DFT results

We ran PET-MAD-S 1.6+D3(BJ) (machine-learned potential) on BaSrCaPbSe4 (P-1) (P2/m-ordered) and found that its cell volume per atom is 30 Å³ per atom.
When HgF (I4/mmm) is calculated with RS-DDH, the computed lowest direct bandgap is 4.085 eV.
When WFeB2 (tungsten iron boride) (Pnma) (+2% uniaxial deformation along [001]) is calculated with AM05, the computed band gap Eg is 0.0 eV.
We ran r²SCAN on Ni4Au2CuAgPb8 (C2/m) (at 3 GPa) and found that its unit-cell parameter a is 10.57 Å, its cell length b is 8.496 Å, its cell length c is 9.010 Å, its crystallographic density Dx is 12.44 g cm⁻³, its mean nearest-neighbour distance is 2.643 Å and its minimum first-shell distance around Pb is 2.620 Å.
When Ca2VO4 (Pbam) (spins ferromagnetic) is calculated with HSE, the largest atomic spin magnetic moment is 1.010 Bohr magnetons.
When intermetallic Ni9ZnBi2 (P4/mmm) is calculated with MS0, the near-Fermi-level density of states (DOS, window half-width ≈ 0.4 eV) is 0.579 states/eV per atom, the electron spin polarization in an energy window around EF is -20.92 % and the largest atomic spin magnetic moment is 0.740 Bohr magnetons.
We ran r²SCAN on Hf2N2O (C2/m) (-1% biaxial strain in the (001) plane) and found that its effective mass of electrons is 1.44 mₑ.
When Co3Ga (Pm-3m) (+2% biaxial strain in the (001) plane) is calculated with r²SCAN, the near-Fermi-level density of states (DOS, window half-width ≈ 0.2 eV) is 0.975 states/eV per atom, the Fermi-surface average of vF is 3.037 10⁵ m/s, the electron spin polarization in an energy window around EF is -63.51 % and the largest atomic spin magnetic moment is 1.863 Bohr magnetons.
We ran SevenNet-l3i5 (machine-learned potential) on intermetallic V5CuFe4 (P4/mmm) (remark: doubtful: it relaxed to a cell whose proportions differ from the given one's by over 8%) and found that its lowest zone-center optical phonon frequency (negative if imaginary) is 48.71 1/cm.
We ran LDA on CuC2N3 (copper(I) dicyanamide) (Pnma) and found that its computed band gap Eg is 3.0 eV.
When intermetallic Fe7Ni2 (P-3m1) (biaxially strained by +1.2% in the (0001) plane) is calculated with r²SCAN, the net magnetization is 2.4 μ_B/atom.
When intermetallic Mg4RhPd2Ag (R-3m) (biaxially strained by +2% in the (0001) plane) is calculated with GGA-PBEsol, the near-Fermi-level density of states (DOS, window half-width ≈ 0.2 eV) is 0.429 states/eV per atom, the energy difference ΔE with respect to the unstrained lattice is 8.135 meV atom⁻¹ and the mean in-plane normal stress in the tension-positive convention is 4.048 GPa.
We ran r²SCAN on ordered Sn0.1Ge0.1Si0.8 (Imm2) and found that its effective mass of electrons is 0.27 mₑ.
We ran SevenNet-0+D3(BJ) (machine-learned potential) on C6H18B3Cl6N3Si3 (R3c) and found that its elastic stiffness constant C44 is 5.73 GPa and its Voigt-Reuss-Hill Poisson ratio ν_VRH is 0.272.
When intermetallic ScIr2Co (P4/mmm) is calculated with GGA-PBEsol, the unit-cell parameter a is 3.851 Å, the cell length c is 3.763 Å, the crystallographic density Dx is 14.53 g cm⁻³ and the mean nearest-neighbour distance is 2.692 Å.
We ran GGA-PBEsol on ordered Cs0.5Rb0.5CaBi (P4mm) and found that its lowest zone-center optical phonon frequency (negative if imaginary) is 42.89 1/cm.
In experiments on unstrained Cu4O3 (I41/amd), the volume is 12.09 Å³/atom (diffraction). When paramelaconite (Cu4O3) (-0.75% uniaxial deformation along [100]) is calculated with GGA-PBEsol (remark: doubtful), the cell volume per atom is 12 Å³ per atom.
When intermetallic ZrAu4 (I4/m) is calculated with MACE-MPA-0 (machine-learned potential), the cell volume per atom is 18 Å³ per atom.
We ran r²SCAN on ordered Mg0.75Hg0.25S (P-43m) and found that its bulk modulus is 60 GPa.
When AgCNTe (Pnnm) is calculated with GGA-PBEsol, the strong optical absorption onset E_onset at 10 μm⁻¹ is 2.643 eV, the 589 nm reflectivity is 21.77 %, the real refractive index (589 nm) is 2.709, the optical constant k at λ = 589 nm is 0.306, the real refractive index (193 nm) is 1.675 and the optical constant k at λ = 193 nm is 1.077.
When intermetallic CoFe3Ni4 (P4/mmm) is calculated with PET-OMat-S (machine-learned potential), the E_f is 0.0 eV/atom.
When CuMoO4 (P4/nbm) is calculated with GGA-PBEsol, the near-Fermi-level density of states (DOS, window half-width ≈ 0.4 eV) is 0.663 states/eV per atom, the electron spin polarization in an energy window around EF is -52.10 % and the largest atomic spin magnetic moment is 0.559 Bohr magnetons.
When intermetallic AgCu3Ga3 (I4mm) is calculated with MACE-MPA-0 (machine-learned potential) (remark: without LO-TO splitting), the highest Γ-point phonon frequency is 199 1/cm.
We ran r²SCAN+rVV10 on Cu2MoTe4 (I-42m) and found that its E_f is -0.1 eV/atom.
We ran GGA-PBEsol on Mn7Ga2O6 (manganese gallium oxide) (C2/m) and found that its near-Fermi-level density of states (DOS, window half-width ≈ 0.4 eV) is 0.475 states/eV per atom, its electron spin polarization in an energy window around EF is -24.25 % and its largest atomic spin magnetic moment is 3.143 Bohr magnetons.
We ran MACE-MPA-0+D3(BJ) (machine-learned potential) on CuAgSc2S3Te (Cm) and found that its cell volume per atom is 24 Å³ per atom.
When P3Se4 (R-3m) is calculated with r²SCAN+rVV10, the computed band gap Eg is 0.0 eV.
When CaSe2 (calcium selenide) (Pna21) is calculated with HSE, the computed lowest direct bandgap is 2.304 eV and the harmonic mean of the directional hole effective masses is 0.482 mₑ.
When Bi4P3Se (Pm) is calculated with GGA-PBEsol, the crystallographic density Dx is 8.251 g cm⁻³, the mean nearest-neighbour distance is 2.787 Å, the unit-cell parameter a is 7.125 Å, the cell length b is 4.023 Å, the cell length c is 7.435 Å and the β (conventional cell) is 107.9 deg.
When CeNiPb (P63/mmc) is calculated with HSE, the computed band gap Eg is 0.4 eV.
We ran r²SCAN on intermetallic Ru4CuAl5 (P4/mmm) (+1.5% uniaxial deformation along [100]) and found that its cell volume per atom is 13 Å³ per atom.
When intermetallic Au7Mn2 (P-31m) is calculated with r²SCAN (remark: not the ground state), the net magnetization is 1.0 μ_B/atom.